Calculated properties

Q: What does r2SCAN+rVV10 give for BaSrI₄ in P4/mmm?
A: The cell volume per atom is 44.5 Å3/atom.

Task: estimate the r²SCAN result for RbAuF₂ in I4/mcm.
Answer: cell volume per atom 20.1 Å3/atom

Task: estimate the HSE result for LiAg(OH)₂ in C2/m.
Answer: cell volume per atom 9.3 Å3/atom

Task: estimate the HSE result for Ba₃Tm₂S₆ in I4/mmm.
Answer: cell volume per atom 29.6 Å3/atom

Q: What does r²SCAN give for Heusler SmAg₂In?
A: The cell volume per atom is 21.7 Å3/atom.
Experiment gives SmAg2In (Fm-3m) a volume of 21.45 Å³/atom (diffraction).

Q: What does r²SCAN give for Cs₂P₄O₁₁ in C2?
A: The cell volume per atom is 18.4 Å3/atom.

Task: estimate the r²SCAN result for LuAuIn in P6̄2m.
Answer: cell volume per atom 21.8 Å3/atom

Q: What does r²SCAN give for Cu₃Mg₅O₈ in Pccm?
A: The cell volume per atom is 9.4 Å3/atom.

Q: What does r²SCAN give for HfWC₂ in P6₃/mmc (NSP calculation)?
A: The cell volume per atom is 11.2 Å3/atom.

Task: estimate the r²SCAN result for SiB₂O₅ in I4̄.
Answer: cell volume per atom 24.6 Å3/atom

Q: What does r2SCAN+U+rVV10 give for molybdenum trichloride in R3̄c?
A: The cell volume per atom is 22.5 Å3/atom.
Experimentally, MoCl3 (C2/c) has a volume of 22.32 Å³/atom (diffraction).

Task: estimate the r²SCAN result for TiNb in Cmmm.
Answer: cell volume per atom 17.7 Å3/atom

Task: estimate the r²SCAN result for RbHg₂ in P6₃/mmc (NSP calculation).
Answer: cell volume per atom 32.8 Å3/atom

Q: What does r2SCAN+D4 give for tetragonal BiOI in P4/nmm?
A: The cell volume per atom is 24.9 Å3/atom.
Experiment gives BiOI (P4/nmm) a volume of 24.16 Å³/atom (diffraction).

Task: estimate the r²SCAN result for manganese(II) fluoride in P3̄1m.
Answer: cell volume per atom 12.7 Å3/atom
When MnF2 (P42/mnm) is measured, the volume is 13.11 Å³/atom (diffraction).

Q: What does r²SCAN give for hexagonal antiperovskite Ba₃SbN in P6₃/mmc?
A: The cell volume per atom is 33.3 Å3/atom.